DFT results

Compound & Space group & Case & Theory & Theoretical direct gap E$_{g}$,dir [eV] & experiment \\
\hline
Li$_{2}$YO$_{6}$I & R$\bar{3}$, No. 148 & at a pressure of 8 GPa & M05 & 6.567 & - \\
Cd$_{4}$ZnS$_{3}$Se$_{2}$ & R3m, No. 160 & - & HSE06 hybrid DFT & 1.756 & - \\
Cs$_{3}$H$_{2}$F & Immm, No. 71 & +0.75% (001) biaxial strain & DFT (PBEsol) & 2.674 & - \\
orthorhombic MgSiN2 & Pna21 & +2.4% uniaxial strain along [100], other dimensions held & TASK & 6.105 & MgSiN2 (Pna21): smallest direct gap = 6.35 eV (film, optical transmittance) \\
BaLa$_{2}$SnO$_{6}$ & R3, No. 146 & - & RS-DDH & 5.773 & - \\
Na$_{4}$BaP$_{2}$ & R$\bar{3}$m, No. 166 & - & DD-RSH-CAM & 1.524 & - \\
AlBN$_{2}$ & P3m1, No. 156 & at a pressure of 6 GPa & DFT (PBEsol) & 5.177 & - \\
alpha-copper gallium oxide & - & - & PBEsol+D3 & 1.624 & CuGaO2 (Pna21): band gap = 1.47 eV (powder, diffuse reflectance absorption edge) \\
Al$_{3}$PAs$_{2}$ & P3m1, No. 156 & ε_[1$\bar{1}$00] = +2%, uniaxial & DSH & 2.920 & - \\
Sr$_{2}$CdAsSb & Cmc2$_{1}$, No. 36 & +1.5% (010) biaxial strain & TASK & 1.288 & - \\
stannite Cu$_{2}$HgGeTe$_{4}$ & - & - & PBE0 & 1.015 & - \\
AgBiOSe & P4/nmm, No. 129 & -3% (110) biaxial strain & DFT (PBEsol) & 0.547 & - \\